Simulation summary

PET-OMAD-S (machine-learned potential) predicts that In3GaAlSb5 in R3m has a polycrystalline shear modulus in the Voigt-Reuss-Hill approximation of 23.71 GPa, a VRH-averaged elastic modulus E of 60.76 GPa, a single-crystal elastic constant C11 of 82.26 GPa, a single-crystal elastic constant C12 of 30.53 GPa, a single-crystal elastic constant C13 of 25.69 GPa and a single-crystal elastic constant C33 of 88.58 GPa. vdW-DF2 gives Na2PbOTe in P4/mmm (on the lattice of Na2CdOTe) (remark: doubtful) an imaginary part of the refractive index at 193 nm of 1.625. r2SCAN meta-GGA gives BaScAgS2Te in Cmcm (remark: doubtful) a harmonic mean of the directional hole effective masses of 0.535 m₀. r2SCAN meta-GGA predicts that CaAu3B in P4mm has a frequency of the lowest Γ-point optical mode (negative values denote imaginary frequencies) of 33.72 cm-1. DFT-LDA gives WAlO4 in Cmmm (+2.4% biaxial strain in the (010) plane) a density of states within about 0.2 eV of the Fermi energy of 0.232 states/eV per atom. rVV10 predicts that TiAs2O6H2 in P-3 (on the lattice of TiAs2O6F2) has a mean NN distance of 1.669 Å and a mean first-shell distance ⟨R⟩ for the H site of 1.524 Å. HSE06 hybrid DFT gives WC-type MoN (+2.4% shear strain between [11-20] and [0001]) a computed bandgap energy of 0.00 eV. Experimentally, unstrained MoN (phase not stated) has a band gap of 0 eV (a metal, no gap). MS0 gives Al2CO in R-3m (at 12 GPa) a volume of 9.4 Å^3/atom. r2SCAN meta-GGA predicts that L12 Ni3Co in Pm-3m (+2.4% biaxial strain in the (001) plane) (remark: doubtful: the cells may be in different spin or electronic states, so their differences needn't come from the stated change; without LO-TO splitting) has an ω_max(Γ) of 305 cm-1. r²SCAN+SOC predicts that BaCuZn3 in I4mm (on the lattice of BaPtZn3) has a density of states within about 0.2 eV of the Fermi energy of 0.585 states/eV per atom. HISS gives Ag4I3Br in I-42m a computed direct gap Eg,dir of 2.909 eV. SCAN+rVV10 predicts that Mg4Zn4S5Se3 in P3m1 (remark: doubtful: it includes the strain energy of another functional's geometry) has an E_f of -1.21 eV per atom. DFT (PBEsol) gives Y4N3 in Pm-3m a volume of 16.3 Å^3/atom. PET-MAD-S 1.6 (machine-learned potential) predicts that CaAl2S4 in I422 has a single-crystal elastic constant C44 of 27.16 GPa, a ν (Hill average) of 0.256, a polycrystalline longitudinal elastic wave velocity vl of 5.643 km/s, a transverse wave speed cT in a polycrystalline solid of 3.233 km/s and a θD from elastic constants of 381.4 K. optB86b-vdW gives MnFe2Si in Fm-3m (+2.4% shear strain between [110] and [001]) a total magnetic moment per atom of 0.75 μB/atom. Measurements on unstrained MnFe2Si (Fm-3m) find a saturation moment per atom of 0.55 μB (polycrystal, 3 K, vibrating sample magnetometry). r2SCAN meta-GGA gives TiPtSi in P63mc an E_f of -1.00 eV per atom.